Calculated properties

Co2PtCu2Al3 (Pmm2); DFT-LDA; density of states N(E) averaged over approximately EF ± 0.4 eV 0.495 states/eV per atom
ZrRu₁₇ (No. 187), widely separated impurity pair; HSE (remark: doubtful: it includes the strain energy of another functional's geometry); pair association energy (negative favors association) 0.106 eV
Hf₂RhZn (No. 123), (110) slab, slab thickness = 7.0 Å; r²SCAN; mean NN distance 2.756 angstrom; film thickness measured between the outermost atomic centers 4.971 angstrom; smallest interatomic separation 2.641 angstrom
ordered Sn₀.₂₅Ge₀.₇₅Se₀.₂₅S₀.₂₅Te₀.₅ (No. 6); evGW0@r2SCAN (remark: doubtful: the k-points may have missed a band edge, or a crossing of bands); calculated band gap Eg 0.28 eV
Ca₂Rh₄AlSi₃ (No. 21); HSE12s; density of states N(E) averaged over approximately EF ± 0.4 eV 0.344 states/eV per atom
FeSi-type PtAl; r²SCAN; lattice parameter a 4.879 angstrom; D_calc 12.70 g/cm³; mean NN distance 2.603 angstrom; average distance from Pt to its 7 nearest neighbors 2.611 angstrom; vs experimental value: a = 4.864 Å (cubic chiral B20 (FeSi type), 300 K, powder XRD), density 12.8 g/cm³ (X-ray)
TiNi₂ (No. 194), (10-10) slab, slab thickness = 8.1 Å; GGA-PBEsol; density of states N(E) averaged over approximately EF ± 0.2 eV 1.393 states/eV per atom
MgPtTe (No. 216), I dopant on a Te site, 1 in every 8 substituted; AM05 (remark: doubtful: it includes the strain energy of another functional's geometry); energy of substitution 1.53 eV
C40 VSi₂ (No. 180); r²SCAN; lattice parameter a 4.532 angstrom; cell length c 6.321 angstrom; D_calc 4.746 g/cm³; mean NN distance 2.472 angstrom; smallest interatomic separation 2.463 angstrom; vs experimental value: a = 4.562, c = 6.359 Å (hexagonal, CrSi2 type), density 4.71 g/cm³ (C40, calculated from X-ray cell)
La₂CuAl₆Si₄ (No. 166), (10-11) slab, slab thickness = 10.8 Å; WC; electron work function 3.29 eV
La2Ir2Ni (Immm), (100) surface, 8.5 Å film; DFT-LDA (remark: doubtful: it includes the strain energy of another functional's geometry); surface energy γ 1.52 J m-2
Y₆Bi₂Sb₃Te (No. 2); HSE; density of states N(E) averaged over approximately EF ± 0.4 eV 0.184 states/eV per atom
Y2RhNi3Ga4 (C222), Co substituting for Ni (4-fold site), 1 in 9; r²SCAN; density of states N(E) averaged over approximately EF ± 0.4 eV 0.566 states/eV per atom
Fe₉Pt₂Ni (No. 123), neutral Fe-on-Pt antisite defect, 48 atoms per supercell; GGA-PBEsol; average outward breathing displacement of the defect's nearest neighbours -0.041 angstrom; largest displacement of a host atom 0.061 angstrom
Mg3Sc4Cu (P4/mmm), (110) surface, 11.5 Å film; GGA-PBEsol; electron work function 3.55 eV
orthorhombic LuGaO₃, (100) slab, slab thickness = 11.0 Å; HISS; conduction band minimum below the vacuum level 2.87 eV
VAl₁₂ (No. 204), (001) slab, slab thickness = 3.8 Å; GGA-PBEsol; net spin moment 0.18 μB/atom
TaAlB (Cmcm), (100) surface, 8.2 Å film; r²SCAN; surface energy γ 3.07 J m-2
Ga5Al3N7P (P3m1), Ge substituting for Ga (site 3 of 5), 1 in 15; SOGGA; energy of substitution 2.42 eV
CsCl-type CsH (No. 221); r²SCAN; lattice parameter a 3.819 angstrom; D_calc 3.992 g/cm³; mean NN distance 3.308 angstrom; smallest interatomic separation 3.308 angstrom; vs experimental value: a = 3.82 Å (powder, 100 K); CsH (Fm-3m): density 3.4 g/cm³ (298 K)
delta-AuSn, Mo dopant on an Au site, 1 in every 16 substituted; r2SCAN+SOC; density of states N(E) averaged over approximately EF ± 0.4 eV 0.433 states/eV per atom
NbTi₂Se₆ (No. 12); r2SCAN+rVV10; D_calc 5.400 g/cm³; mean NN distance 2.557 angstrom; lattice parameter a 16.25 angstrom; b 3.519 angstrom; cell length c 7.512 angstrom; ∠(a, c) of the conventional cell 108.5 °
Mg₂FeGa₃ (No. 194), neutral Mg-on-Ga antisite defect, 36 atoms per supercell; GGA-PBEsol; density of states N(E) averaged over approximately EF ± 0.4 eV 0.578 states/eV per atom; spin polarization near EF -15.46 %; M_tot per cell 4.63 μB; maximum spin magnetic moment on a single atom 0.990 μB
MnFeNi₂ (No. 160), (11-20) slab, slab thickness = 3.7 Å; GGA-PBEsol; electron work function 4.25 eV
thortveitite-type Sc₂Si₂O₇, Ti dopant on a Si site, 1 in every 8 substituted; HSE; energy of substitution -0.46 eV
CsCoF₃ (No. 194), (11-20) slab, slab thickness = 6.2 Å; HSE; net spin moment 0.60 μB/atom
Cu6Zn5Al (Cmmm), (010) surface, 12.6 Å film; HSE; calculated band gap Eg 0.00 eV
RbLiCrO₄ (No. 173), Zn dopant on a Li site, 1 in every 6 substituted; r²SCAN; lattice parameter a 5.376 angstrom; cell length c 9.209 angstrom; average distance from the dopant site to its 4 nearest neighbors 1.926 angstrom; change in average atomic volume 0.647 %
MgZn₆Se₅Te₂ (No. 160); HSE; lattice parameter a 4.142 angstrom; cell length c 71.47 angstrom
RbLiSnF₆ (No. 149); HSE; lattice parameter a 5.407 angstrom; cell length c 6.142 angstrom
Pt₂BiTe₃ (No. 164), neutral Te monovacancy, 36 atoms per supercell; GGA-PBEsol; density of states N(E) averaged over approximately EF ± 0.4 eV 0.424 states/eV per atom
Zr2Rh2Ag (P4/mbm), Nb substituting for Zr, 1 in 12; GGA-PBEsol; energy of substitution 1.06 eV